Simulation summary

## CdBaO2 [P3121, no. 152]
WC results
remark: without LO-TO splitting
highest zone-center phonon frequency: 547 cm-1

## GaB3Sb2As2 [Cm, no. 8], uniaxial strain ∥ [010]: +2%
hybrid DFT (HSE06) results
calculated band gap: 0.5 eV

## GaInCuAuTe4 [I-4, no. 82]
hybrid DFT (HSE06) results
calculated band gap: 0.7 eV

## 8H-SiC [P63mc, no. 186], +3% [0001] uniaxial strain, lateral dimensions fixed
DFT (r2SCAN) results
energy relative to the unstrained cell: 15.87 meV/atom
uniaxial stress, positive in tension: 16.08 GPa

## InCdPTe [R3m, no. 160]
DFT (LDA) results
remark: without LO-TO splitting
highest zone-center phonon frequency: 298 cm-1

## Mg2HgZn2Se5 [R3m]
PET-OMat-S (machine-learned potential) results
volume: 26 Å³/atom

## Ti3PbBaO8 [Cm, no. 8]
DFT-PBEsol results
bulk modulus: 91 GPa

## AuAsO4 [I-4, no. 82]
PET-MAD-S 1.6 (machine-learned potential) results
volume: 13 Å³/atom

## ZnCdSi2Sb4 [I-4, no. 82]
DFT (r2SCAN) results
volume: 29 Å³/atom

## NiRh2ScB [P4/mmm, no. 123]
DFT-PBEsol results
density of states within about 0.2 eV of the Fermi level: 0.062 states/eV per atom
shear modulus (Hill average): 95.85 GPa
Young's modulus (Hill average): 249.1 GPa
elastic constant C11: 411.1 GPa
elastic constant C12: 124.6 GPa
elastic constant C13: 107.0 GPa

## PtY2P [Amm2, no. 38], at the lattice parameters of Ca2PtP
DFT-PBEsol results
phonon-limited resistivity at 300 K: 67 μΩ cm

## Ag2GeTeO6 [R3, no. 146]
DFT (r2SCAN) results
remark: without LO-TO splitting
highest zone-center phonon frequency: 682 cm-1

## Pb4CGe3 [P-4m2], +1.5% biaxial strain in the (001) plane
MACE-MPA-0 (machine-learned potential) results
energy relative to the unstrained cell: 1.911 meV/atom
mean in-plane stress, positive in tension: 0.709 GPa

## Si3Ge3N8 [Cc, no. 9]
r2SCAN+SOC results
volume: 11 Å³/atom

## LiScSe2 [R3m, no. 160]
hybrid DFT (HSE06) results
calculated band gap: 2.2 eV

## AlNi2Pt [I-4m2, no. 119]
MACE-MPA-0 (machine-learned potential) results
shear modulus (Hill average): 69.66 GPa
Young's modulus (Hill average): 186.8 GPa
elastic constant C11: 262.0 GPa
elastic constant C12: 154.6 GPa
elastic constant C13: 173.8 GPa
elastic constant C33: 231.8 GPa

## GaAuYLi [F-43m, no. 216]
MS-B86bl results
mean electron effective mass: 0.56 m_e

## AsTeCl [P63mc, no. 186]
PET-MAD-S 1.6+D3(BJ) (machine-learned potential) results
volume: 27 Å³/atom

## VZn3 [P63/mmc]
DFT (LDA) results
net magnetic moment: 0.2 μB/atom

## Pd3ScMg2 [P4/mmm, no. 123], uniaxial strain ∥ [110]: -1.5%
r2SCAN+SOC results
remark: doubtful
energy relative to the unstrained cell: 0.345 meV/atom

## MgSr5 [P4/mmm, no. 123]
DFT (r2SCAN) results
formation energy: 0.0 eV/atom

## Zn2BaSi2 [P-3m1, no. 164]
DFT (LDA) results
density of states within about 0.2 eV of the Fermi level: 0.571 states/eV per atom

## Nb3C [Immm]
DFT (r2SCAN) results
formation energy: -0.3 eV/atom

## AlHg2LiSe4 [I-4, no. 82]
TASK results
mean electron effective mass: 0.23 m_e

## ZnMgSe2 [P-4m2, no. 115]
hybrid DFT (HSE06) results
volume: 25 Å³/atom

## PbCsCO3F [P-6m2, no. 187], (0001)-plane biaxial strain: +1.5%
DFT-PBEsol results
remark: without LO-TO splitting
highest zone-center phonon frequency: 1403 cm-1
experiment: unstrained PbCsCO3F (P-6m2): highest zone-centre phonon = 1407 cm⁻¹ (vibrational spectroscopy)

## CuSnGe [F-43m, no. 216]
r2SCAN+rVV10 results
volume: 19 Å³/atom

## AgMgCsTe2 [I-4m2, no. 119]
PET-OMat-S (machine-learned potential) results
shear modulus (Hill average): 9.71 GPa
Young's modulus (Hill average): 24.89 GPa
elastic constant C11: 44.60 GPa
elastic constant C12: 7.21 GPa
elastic constant C13: 10.94 GPa
elastic constant C33: 26.92 GPa

## Ba2TaSnO6 [P4/mmm]
hybrid DFT (HSE06) results
lowest optical phonon at the zone centre (negative if imaginary): 71.33 cm⁻¹

## Co6TiZr2Sc3 [Cmmm, no. 65], (001)-plane biaxial strain: -1.2%
DFT (r2SCAN) results
remark: doubtful
volume: 15 Å³/atom

## argyrodite Li6PO5Cl
hybrid DFT (HSE06) results
formation energy: -2.3 eV/atom

## ZnCd5SeS3Te2 [Cm, no. 8], (010) in-plane biaxial strain of -3%, no out-of-plane cell relaxation
r2SCAN+D4 results
energy relative to the unstrained cell: 19.79 meV/atom
mean in-plane stress, positive in tension: -4.027 GPa